At the r2SCAN level, Ra2LaTaO6 (space group C2/m) shows a volume of 16.8 Å³/atom.

According to PBEsol, GaN: GaN with 1 In, 2 N and 1 Si added, and 2 Ga removed, in charge state +1, structure 960c1d has an energy from the start of -2.53 eV.

According to PBE with harmonic transition-state theory and trapping, H in Ir containing 100 ppm Ti at 530 °C has a log10 of the permeability in mol/(m s Pa^½) of -15.72.

According to r2SCAN, LaZrTa5W3 (space group P4/nmm) (no spin) has a density of 14.35 g/cm³, a cohesive energy of 7.35 eV/atom and a states at Fermi level of 0.937 per eV per atom.

At the r2SCAN level, Ca2YNbO6 (space group R3) shows a net moment of 0.00 μB/atom.

At the r²SCAN+rVV10 level, RaMg2Bi2 (space group P-3m1) shows an energy of the cheapest swap of two unlike atoms of 3.19 eV.

According to r²SCAN ΔSCF with a full core hole, H–Si–Si(O)(O)–OH dimers has a Si 2p shift of the left atom of 0.47 eV and a Si 2p shift of the right atom of 2.70 eV.

According to r2SCAN, Gd3O4I (space group I-4m2) has a calculated band gap of 2.89 eV.

Experimentally, Li2SO4 (P21/c) has a volume of 11.70 Å³/atom (diffraction). At the r2SCAN level, Li2SO4 (lithium sulphate) (space group Cmcm) shows a volume of 9.7 Å³/atom.

At the HSE (25% exact exchange in Si, 33% in Ge) defect energies with mass action level, germanium alloyed with 5% silicon and grown at 850 °C with 10^19.9 gallium atoms per cubic centimeter shows a log10 of the holes per cm³ of 19.90.

At the PBE level, CsPa2Sc2As5 (space group R-3m) shows a net moment of 0.00 μB/atom.

At the r2SCAN level, WNiSi (space group Cmcm) shows a net moment of 0.00 μB/atom.

As measured, KScMo2O8 (P-3m1) has a density of 3.22 g/cm³ (directly measured density). At the r2SCAN level, KScMo2O8 (space group P-3m1) shows a density of 3.22 g/cm³, an energy above competing phases of -12 meV/atom and a cohesive energy of 5.80 eV/atom.

At the perturbation theory for the dielectric response (r²SCAN) level, SrCa3O4 (space group Cmmm) shows an electronic permittivity behind the polarons of 3.54.

At the HSE06 level, CaCN2 (calcium carbodiimide) (space group R-3m) shows a calculated least direct gap of 5.67 eV.

In the lab, CsAu (CsCl type, Pm-3m) shows a density of 7.065 g/cm³. According to r2SCAN, CsAu (caesium auride) (space group Fm-3m) has a density of 5.69 g/cm³, an energy above competing phases of 64 meV/atom and a cohesive energy of 2.35 eV/atom.